Simulation summary

PET-OMAD-S (machine-learned potential) gives RbZnInBr₆ in P312 (remark: without LO-TO splitting) a highest-frequency Γ mode without LO–TO splitting of 193 cm^-1. GGA-PBEsol predicts that Sr₄PbO₅ in I4 has a static dielectric constant of 27.9. GGA-PBEsol predicts that CsRbAuAs in Ama2 has a compression modulus of 19 GPa. r²SCAN gives Sc₂RuAgC in P4/mmm an average volume per atom of 16.2 Å³ per atom. HSE predicts that Hf2Ti2C3 in I4/mmm (on the lattice of Hf2Mo2C3) has a density of states within about 0.2 eV of the Fermi energy of 0.308 states/eV per atom. HSE06+D3(BJ) gives Th₃Te₃H₃IBr₂ in Cm (remark: without LO-TO splitting) a highest-frequency Γ mode without LO–TO splitting of 1102 cm^-1. HSE gives GaAl₂N₃ in P-3m1 (P = 4 GPa) a calculated energy gap of 4.44 eV. Experiment gives GaAl2N3 (alloy, P63mc) a band gap of 4.87 eV (film, optical transmittance and reflectance). r²SCAN predicts that BiTlF6 in R-3 (remark: doubtful: it relaxed to a cell whose proportions differ from the given one's by over 8%) has a heat of formation of -2.24 eV/atom. HSE predicts that La₃CuSnSe₇ in P6₃ ((0001) plane strained biaxially by -1.2%) has a calculated energy gap of 2.14 eV. PET-OMat-S (machine-learned potential) gives alpha-Sn in Fd-3m (+1% biaxial strain in the (110) plane) an average volume per atom of 37.3 Å³ per atom. Experimentally, unstrained Sn (Fd-3m) has a volume of 34.19 Å³/atom (diffraction). GGA-PBEsol gives BaCaIn₂Al₂Te₈ in P422 ((001) plane strained biaxially by -2%) (remark: without LO-TO splitting) a highest-frequency Γ mode without LO–TO splitting of 316 cm^-1. r2SCAN50 predicts that ZnTiF₆ in Fm-3m ((001) plane strained biaxially by -3%) has a calculated minimum direct band gap of 10.82 eV. RS-DDH predicts that La₂Ti₂O₇ in C2/m has a calculated energy gap of 6.41 eV. Experimentally, La2Ti2O7 (P21) has an optical gap of 4.0 eV. GGA-PBEsol gives Ba₂Ag in I4/mmm an elastic Debye temperature θD of 135.4 K. GLLB-SC gives AsNO in Cc (using the PNO cell parameters) a calculated energy gap of 4.65 eV. r²SCAN gives HfS₂ in C2/m a static dielectric constant of 29.9. Experiment gives HfS2 (CdI2 type, P-3m1) a static permittivity of 23.1 (in the basal plane, 298 K, infrared reflectance).